Calculations on monoclinic ZrTi3S2O6 (space group C2/m) with r2SCAN+rVV10 (remark: doubtful) yield an electron effective mass of 0.34 electron masses.
With optB88-vdW, we obtain for NaTi2O3 (space group P-3m1) a density of states within about 0.4 eV of the Fermi level of 0.352 states/eV per atom.
Calculations on the (110) surface of zinc-blende GaN (space group F-43m) (8.0 Å film) with MACE-MPA-0 (machine-learned potential) yield a surface energy of 1.5 J/m².
With PBE, we obtain for monoclinic PdNiSi2 (space group P2_1/m) a density of states within about 0.2 eV of the Fermi level of 0.337 states/eV per atom.
With PBEsol, we obtain for a (001)-oriented surface of baddeleyite (ZrO2) (5.2-Å-thick slab) an ionization energy of 7.1 eV.
With r²SCAN, we obtain for C40 VSi2 (space group P6422) a density of states within about 0.4 eV of the Fermi level of 0.438 states/eV per atom.
With MACE-MPA-0 (machine-learned potential), we obtain for orthorhombic HfZr3NbN5 (space group Imm2) a shear modulus (Hill average) of 109.4 GPa, a Young's modulus (Hill average) of 288.5 GPa, a highest zone-centre vibration of the computed cell of 475.6 cm⁻¹, a Poisson's ratio (Hill average) of 0.319, a longitudinal speed of sound in a polycrystal of 6.917 km/s and a transverse speed of sound in a polycrystal of 3.567 km/s.
Calculations on CdHgSTe (space group R3m) with PET-OMat-S (machine-learned potential) yield a bulk modulus of 38 GPa.
Calculations on a V_{Al} (q = 0) center in monoclinic In3Al2GaN6 (space group Cm) (36 atoms per supercell, pure elements as reference) with PBEsol yield a formation energy of 8.8 eV.
With PBE, we obtain for the cubic Mn3Al (110) surface (space group Fm-3m) (8.1-Å-thick slab) (remark: not the ground state; doubtful: the reference from which the result counts may be unsound) a surface energy of 1.9 J/m².
With LDA, we obtain for a slab model of the (100) surface of Ga2O3 (thickness ~12 Å, Al replacing the outermost Ga atoms) an ionization energy of 7.1 eV.
Calculations on a V_{N} (q = 0) center (site 1 of 4) in monoclinic SnGe2Si3N8 (space group C2) (28 atoms/cell) with PBEsol yield a theoretical widest gap near the Fermi level of 0.938 eV and a theoretical gap between filled and empty levels of 0.000 eV.
With PBE, we obtain for the (001) surface of MnP-type NiSi (space group Pnma) (11.0 Å film) (remark: doubtful: it includes the strain energy of another functional's geometry) a surface energy of 1.9 J/m².
With HSE03, we obtain for ScAl5N6 (space group R3) a theoretical widest gap near the Fermi level of 4.851 eV and a theoretical gap between filled and empty levels of 4.851 eV.
With r²SCAN, we obtain for a free-standing 2D crystal of monoclinic BiSb3Te6 (space group Cm) (layer count 1) an electron affinity of 4.1 eV.
Calculations on hexagonal MoC (space group P6_3/mmc) with PBEsol yield a volume of 10 Å³ per atom.
With RPBE, we obtain for an O_{N} center (next to 1 Hf and 5 Zr) in tetragonal HfZr3CN3 (space group I4mm) (16.7% O substitution) a density of states within about 0.4 eV of the Fermi level of 0.274 states/eV per atom.
Calculations on CsRb5O6 (space group Imm2) with PBEsol yield a longitudinal speed of sound in a polycrystal of 3.194 km/s, a transverse speed of sound in a polycrystal of 1.567 km/s and an elastic Debye temperature of 186.1 K.
Calculations on zinc-blende BP (space group F-43m) with r²SCAN yield a volume of 12 Å³ per atom. As measured, it has a volume of 11.68 Å³/atom (diffraction).
Calculations on monoclinic NiIn3 (space group C2/m) with vdW-DF-cx yield a volume of 21 Å³ per atom.
Calculations on the (010) surface of Co3NiCu (space group Imm2) (5.3 Å film) with EAM (force field) yield a surface energy of 1.9 J/m².
Calculations on orthorhombic InGa2N3 (space group Cmc2_1) with WC (remark: doubtful: it includes the strain energy of another functional's geometry) yield a formation energy of -0.5 eV per atom.
Calculations on a C_{Si} (q = 0) center in orthorhombic Zr2CSi (space group Pmc2_1) (32 atoms/cell) with PBEsol yield a density of states within about 0.4 eV of the Fermi level of 0.323 states/eV per atom.
With SevenNet-0 (machine-learned potential), we obtain for rhombohedral CuCdSn2O6 (space group R3) a volume of 13 Å³ per atom.